1. zinc-blende GaAs (F-43m), +2% uniaxial strain along [111]: bond-order (force field) (remark: without LO-TO splitting) ω$_{max}$(Γ) 302 1/cm; vs measured: unstrained GaAs (F-43m): highest zone-centre phonon = 268.2 cm⁻¹ (far-infrared ellipsometry)
2. BiCuSCl$_{2}$ (Cmcm), under uniaxial strain of -3% in the [010] direction: MACE-MPA-0 (machine-learned potential) E(ε) − E(0) 1.213 meV per atom, σ (uniaxial, tension positive) -0.594 GPa
3. AlTaO$_{4}$ (aluminium tantalate) (C2/m), uniaxially strained by +4.5% along [010], zero transverse strain: GGA-PBE E(ε) − E(0) 22.82 meV per atom, σ (uniaxial, tension positive) 13.08 GPa
4. Ta$_{7}$W (P2/m): PW91 DOS within ~0.2 eV of E$_{F}$ 1.181 states/eV per atom